DFT results

According to DFT-PBEsol, TaCrN$_2$ in Pmm2 has an average volume per atom of 9 Å^3/atom.
At the DFT-PBE level, Zr$_3$Si$_3$N$_8$ in Pm (remark: doubtful: it includes the strain energy of another functional's geometry) shows a formation energy from the elements of -1.1 eV per atom.
At the DFT (LDA) level, Cs$_2$FeCdSi$_6$N$_6$ in Fm$\bar{3}$m shows a formation energy from the elements of 0.3 eV per atom.
According to DFT-PBEsol, costibite (cobalt antimony sulfide) (-1% (100) biaxial strain) has a strain energy of 2.820 meV per atom and a mean biaxial stress (tension positive) of -2.730 GPa.
According to PBEsol+D3(BJ), Mg2Zn3O5 in Cm (+3% shear strain between [010] and [001]) has a directionally averaged hole effective mass (harmonic mean) of 0.780 m_e.
At the PBE+D3(BJ) level, AlAs (aluminum arsenide) (+0.75% (001) biaxial strain) shows a strain energy of 0.849 meV per atom and a mean biaxial stress (tension positive) of 0.796 GPa.
At the DFT-PBEsol level, AuCdPb$_8$ in C222 (remark: doubtful) shows an electronic DOS in a window of about ±0.2 eV centered on the Fermi energy of 0.395 states/eV per atom.
At the DFT (LDA) level, FeSe (iron selenide) in F$\bar{4}$3m (remark: not the ground state; doubtful: it includes the strain energy of another functional's geometry) shows a relative energy E$_{rel}$ (reference: P4/nmm structure) of 389.4 meV per atom.
According to DFT-PBE, a nanosheet of TaWSe$_4$ (uniaxially strained by +2.4% along a shortest lattice vector) has an in-plane lateral strain of -0.619 %.
At the MACE-MPA-0 (machine-learned potential) level, TaTi$_2$Si$_6$ in C222 (remark: without LO-TO splitting) shows a highest optical phonon frequency at Γ of 397 1/cm.
According to DFT-PBE, TmCoSn in Pnma has a formation energy from the elements of -0.5 eV per atom.
According to WC, MgCd$_2$HgTe$_4$ in Cm (under uniaxial strain of +2.4% in the [001] direction) has an average volume per atom of 35 Å^3/atom.
At the DFT-PBEsol level, LuAu$_2$B$_2$C in I4/mmm shows a formation energy from the elements of -0.1 eV per atom.
According to DFT-PBEsol, MnMoN$_2$ in P$\bar{6}$m2 (under biaxial strain of +2% in the (11$\bar{2}$0) plane, other dimensions fixed) has a mean nearest-neighbor separation of 2.099 Å, a smallest first-neighbour distance of nitrogen of 2.078 Å and a d$_{max}$ from N to its first coordination shell of 2.159 Å.
According to hybrid DFT (HSE06), Hf2ZrTiO8 in P-42m (-0.5% biaxial strain in the (001) plane) has a calculated energy band gap of 5.2 eV.
At the DFT-PBE level, In$_3$GaAs$_4$ in P$\bar{4}$3m shows a formation energy from the elements of -0.3 eV per atom.
At the DFT (r2SCAN) level, InGaP$_2$ in R$\bar{3}$m shows an average volume per atom of 19 Å^3/atom.
According to PET-MAD-S 1.6 (machine-learned potential), WC-type molybdenum mononitride in P$\bar{6}$m2 (under uniaxial strain of -2% in the [1$\bar{1}$00] direction) has an average volume per atom of 10 Å^3/atom. Experiment gives unstrained MoN (P63mc) a volume of 10.01 Å³/atom (diffraction).
According to SevenNet-l3i5 (machine-learned potential), Pd$_5$PbGa in R3m (remark: without LO-TO splitting) has a highest optical phonon frequency at Γ of 197 1/cm.
According to MS2, Pb$_2$SnI$_6$ in P3m1 has a directionally averaged hole effective mass (harmonic mean) of 1.249 m_e.
According to DFT-PBEsol, Zr$_6$Al$_2$CO in C2/m has an electronic DOS in a window of about ±0.2 eV centered on the Fermi energy of 0.634 states/eV per atom.
At the PET-OMat-S (machine-learned potential) level, RuCoAl$_2$ in Fm$\bar{3}$m (under uniaxial strain of -2.4% in the [111] direction) (remark: without LO-TO splitting) shows a highest optical phonon frequency at Γ of 366 1/cm.
At the DFT-PBE level, LuYO3 in P3m1 shows a conduction-band effective mass of 0.46 m_e.
At the DFT-PBEsol level, MnAu$_3$ in Cmmm (remark: not the ground state) shows an electronic DOS in a window of about ±0.2 eV centered on the Fermi energy of 0.444 states/eV per atom, an average Fermi velocity of 5.774 10⁵ m/s, a spin polarization near the Fermi level of -30.18 % and a highest spin moment of any atom of 3.924 μ_B.
At the DFT-PBEsol level, MnFeNi$_6$ in Fm$\bar{3}$m shows a lattice constant a of 7.013 Å, a calculated density of 8.914 g/cc and a mean nearest-neighbor separation of 2.480 Å.
According to DFT-PBEsol, delta-tungsten mononitride in P$\bar{6}$m2 (shear strain of +5.4% between the [11$\bar{2}$0] and [0001] directions) has a mean nearest-neighbor separation of 2.137 Å, a smallest first-neighbour distance of nitrogen of 2.137 Å and a d$_{max}$ from N to its first coordination shell of 2.239 Å.
According to WC, TiWO$_5$ in Pmn2$_1$ has a calculated energy band gap of 1.1 eV.
According to DFT-PBEsol, MgSO$_4$ (magnesium sulfate) in Cmcm (-1.5% (001) biaxial strain) has a strain energy of 3.574 meV per atom and a mean biaxial stress (tension positive) of -3.074 GPa.
At the DFT (r2SCAN) level, a nanosheet of WMoO$_6$ (remark: doubtful) shows an ionization energy of 9.2 eV.
At the PET-OMat-S+D3(BJ) (machine-learned potential) level, Sr$_2$PdO$_3$ in Immm shows a lowest Γ-point phonon frequency excluding acoustic modes (imaginary reported as negative) of -128.6 1/cm.
According to DFT (r2SCAN), InSn in P6$_3$/mmc has an electronic DOS in a window of about ±0.2 eV centered on the Fermi energy of 0.519 states/eV per atom.
At the DFT (LDA) level, Ta$_3$AlC in Pm$\bar{3}$m shows an electronic DOS in a window of about ±0.2 eV centered on the Fermi energy of 1.330 states/eV per atom.